| Compound | Symmetry | System | Theory | Remark | Theoretical bandgap [eV] | lab value |
|---|---|---|---|---|---|---|
| PbO | R3m | - | hybrid DFT (HSE06) | - | 0.88 | PbO (litharge (α, tetragonal), P4/nmm): band gap = 1.9 eV |
| Mn3O4(OH)4 | R3m | - | r2SCAN+U | - | 1.21 | - |
| gamma-V₂Pb₃O₈ | - | - | hybrid DFT (HSE06) | - | 4.31 | - |
| Mg2Al2SbN5 | P1 | - | r2SCAN+rVV10 | - | 2.60 | - |
| Na2ZnSiO4 | Pc | - | DD-r2SCANH with spin-orbit coupling | - | 7.37 | - |
| BN | Imm2 | - | DD-RSH-CAM | - | 5.48 | BN (phase not stated): band gap = 6.4 eV (300 K, indirect) |
| SnIrTa | F4̄3m | start: r²SCAN | GW (G0W0 from r2SCAN) | - | 1.39 | optical gap = 2.4 eV (diffuse reflectance) |
| PaLuAs₂ | P4/nmm | - | DFT (r2SCAN) | - | 0.00 | - |
| Cu₅LuS₄ | P2₁/m | - | hybrid DFT (HSE06) | - | 1.05 | - |
| CuLi₂O₃ | P3₁12 | - | DFT (r2SCAN) | - | 0.25 | - |
| LaSCl | P21/c | - | hybrid DFT (HSE06) | - | 3.95 | - |
| Cr3AlB2 | Pmmm | - | DFT (r2SCAN) | - | 0.00 | - |
| Hg₃Te₂Br₂ | I2₁3 | - | HSE06+D3 | - | 2.54 | band gap = 2.5 eV |
| YAuO2 | P63/mmc | - | DD-r2SCANH with spin-orbit coupling | - | 3.97 | - |
| In₂O₃ | Pnma | - | hybrid DFT (HSE06) | - | 1.68 | In2O3 (bixbyite): band gap = 2.9 eV (direct, dipole-forbidden) |
| WMn2 | Fd-3m | - | DFT-PBE | - | 0.00 | - |
| MgSrTe₂ | P2₁/c | - | r2SCAN+rVV10 | - | 2.43 | - |
| HfTl₂Cl₆ | I4/m | - | DFT-PBE | - | 3.94 | - |
| Au₂OsNb₄Ta₂ | I4/mmm | - | DFT (r2SCAN) | - | 0.00 | - |
| In₂Ra₃O₅Cl₂ | I4/mmm | - | hybrid DFT (HSE06) | - | 2.52 | - |
| AgBa2InO4 | P4/mmm | - | hybrid DFT (HSE06) | - | 2.48 | - |
| ordered Cs₀.₂Li₀.₈F | C2/m | - | DFT-PBE | - | 6.31 | - |
| AlPtRh₄Mn₂B₂ | Pmc2₁ | - | DFT (r2SCAN) | - | 0.00 | - |
| Pd₂MnSc | P4₂/mmc | - | DFT (r2SCAN) | - | 0.00 | - |
| BeZr2O2N2 | P21212 | - | hybrid DFT (HSE06) | - | 3.96 | - |
| AuNaS | Fddd | - | hybrid DFT (HSE06) | - | 2.84 | - |
| AgDyGe | P6̄2m | - | hybrid DFT (HSE06) | 4f levels left out | 0.00 | - |
| GaLiK₂As₂ | Pmmn | - | hybrid DFT (HSE06) | - | 0.83 | - |
| Nb₃KO₆ | P6₃22 | - | r2SCAN+rVV10 | - | 0.26 | - |
| Be₂LaH₇ | Pc | - | hybrid DFT (HSE06) | - | 4.02 | - |
| AlLa₂O₃N | P4/nmm | - | hybrid DFT (HSE06) | - | 2.55 | - |
| ScTeI | Pmmn | - | hybrid DFT (HSE06) | - | 1.32 | - |